DFT results

Task: estimate the PBEsol result for K₄Mg₃NiF₁₂ in #229.
Answer: cell volume per atom 13 A^3/atom

Task: estimate the WC result for a cadmium-for-magnesium substitution in a sheet of MgH₂O₂ (1 in 7).
Answer: EA 1.2 eV

Q: What does PBEsol give for the (010) surface of AuAl in P21/m (3.5 Å film) (remark: doubtful: it includes the strain energy of another functional's geometry)?
A: The γ_surf is 1.0 J m-2.

Task: estimate the SevenNet-0 (machine-learned potential) result for Nb₃Co₈ in #12 (remark: without LO-TO splitting).
Answer: highest-frequency Γ mode without LO–TO splitting 228 cm⁻¹

Q: What does PBEsol give for Mo substituting for Nb in ilmenite-type LiNbO3 in R-3 (1 in 8)?
A: The theoretical largest energy gap near the Fermi level is 2.838 eV and the theoretical energy gap between occupied and unoccupied states is 0.387 eV.
In the lab, LiNbO3 (R3c) shows an optical gap of 3.9 eV (single crystal, 298 K, approximate, absorption edge near 320 nm, undoped, unreduced).

Task: estimate the vdW-DF2 result for cubic BaSnO₃.
Answer: aggregate compressional wave velocity VP 5.730 km s⁻¹, polycrystalline transverse sound velocity 3.536 km s⁻¹ and elastic Debye temperature θD 461.9 K
In the lab, BaSnO3 (Pm-3m) shows a longitudinal speed of sound of 6150 m/s (cubic perovskite), a transverse speed of sound of 3333 m/s, or 3.333 km/s (cubic perovskite) and a Debye temperature of 522 K (cubic, ceramic, from elastic constants).

Task: estimate the rVV10 result for the (0001) surface of TiC in P63/mmc (17.2 Å film).
Answer: DOS near EF (about ±0.2 eV) 0.146 states/eV per atom

Task: estimate the PBEsol result for a copper-for-lithium substitution in LiCo₂O₄ in #74 (1 in 4).
Answer: ΔE_sub 2.1 eV

Task: estimate the PBEsol result for the (010) surface plane of Sn₃SiGe₂C₆ in #8 (15.3 Å film).
Answer: theoretical Eg (direct) 0.627 eV

Task: estimate the r²SCAN+rVV10 result for a neutral oxygen interstitial defect in WMoSeTe₃ in #156 (24-atom cell, from the pure elements) (remark: doubtful: it includes the strain energy of another functional's geometry).
Answer: formation energy E_f 0.8 eV

Q: What does MACE-MPA-0+D3(BJ) (machine-learned potential) give for hexagonal Li₃Sb?
A: The ΔEf is -0.7 eV atom⁻¹.

Q: What does PBEsol give for a (100)-oriented film of RbAuS (about 10 Å thick, with In for the outermost Au)?
A: The ⟨dNN⟩ is 2.817 Å, the thickness excluding van der Waals radii is 8.398 Å and the nearest-neighbour distance from a substitution site to the rest of the slab is 2.678 Å.

Task: estimate the PBE+D3(BJ) result for Ga₂SeS in #156.
Answer: length of lattice vector a 3.696 Å and lattice parameter c 15.61 Å

Q: What does HSEsol give for a manganese-for-copper substitution (site 1 of 2) in kesterite-type Cu₂ZnGeSe₄ (10% Mn) (remark: doubtful: the moment doesn't fit the electron count, so bands are partly filled on this k-mesh)?
A: The theoretical largest energy gap near the Fermi level is 0.769 eV, the theoretical energy gap between occupied and unoccupied states is 0.000 eV, the total spin moment ms of the cell is 4.75 μB and the largest atomic spin magnetic moment is 4.115 μB.
As measured, undoped Cu2ZnGeSe4 (I-4) has a band gap of 1.38 eV (powder, diffuse reflectance).

Q: What does LDA give for a neutral scandium antisite on the indium site (site 2 of 2) in Sc₄In₃N₇ in #12 (28-atom cell, from the pure elements) (remark: doubtful: it includes the strain energy of another functional's geometry)?
A: The formation energy E_f is -4.5 eV.

Q: What does LDA give for the (001) surface plane of MgTiO₃ in #12 (5.9 Å film)?
A: The EA is 3.6 eV.